First-principles data

Task: estimate the PBEsol result for RaCaScBiO₆ (No. 216) (remark: doubtful).
Answer: hole mass (harmonic mean over directions) 1.184 m_e

Task: estimate the HSE06 result for Dy₆Al₂O (dysprosium aluminum oxide) (No. 225).
Answer: magnetic moment 3.74 μB/atom

Q: What does PBEsol give for Ba₂CoZnO₂S₂ (No. 156)?
A: The magnetic moment is 0.38 μB/atom.

Task: estimate the PBEsol result for Sr₂TiPbO₆ (strontium titanium lead oxide) (No. 146) (lattice fixed to that of Sr₂ZrPbO₆).
Answer: mean distance to the nearest neighbour 2.126 Å and mean distance from the Ti site to its 6 nearest neighbours 2.003 Å

Q: What does PBEsol give for hexagonal WO₃ (No. 191) (remark: doubtful)?
A: The hole mass (harmonic mean over directions) is 1.865 m_e.

Task: estimate the RS-DDH result for Mg₄WTe₃O₁₆ (No. 5) ((001)-plane biaxial strain: -1%).
Answer: theoretical band gap 5.09 eV

Q: What does r²SCAN give for Co3Al2 (P4/mmm)?
A: The volume is 11.3 Å³/atom.

Task: estimate the EAM (force field) result for Co₇Ag intermetallic (No. 42) ((001)-plane biaxial strain: +2%).
Answer: energy relative to the unstrained cell 6.769 meV/atom and mean in-plane stress, positive in tension 4.407 GPa

Q: What does HSE06 give for L21 TiCu₂Al ((111)-plane biaxial strain: +1.2%)?
A: The density of states within about 0.2 eV of the Fermi level is 0.315 states/eV per atom and the mean Fermi velocity is 6.955 10⁵ m/s.

Task: estimate the r²SCAN result for Ba₂In₅Al₃ intermetallic (No. 115) ((001)-plane biaxial strain: +0.75%).
Answer: volume 27.8 Å³/atom

As measured, LuS (Fm-3m) has a volume of 18.85 Å³/atom (diffraction).
Q: What does r²SCAN give for LuS (P63/mmc)?
A: The volume is 19.6 Å³/atom.

Task: estimate the MACE-MPA-0 (machine-learned potential) result for Cs₂RbAuF₆ (cesium rubidium gold fluoride) (No. 225).
Answer: volume 22.5 Å³/atom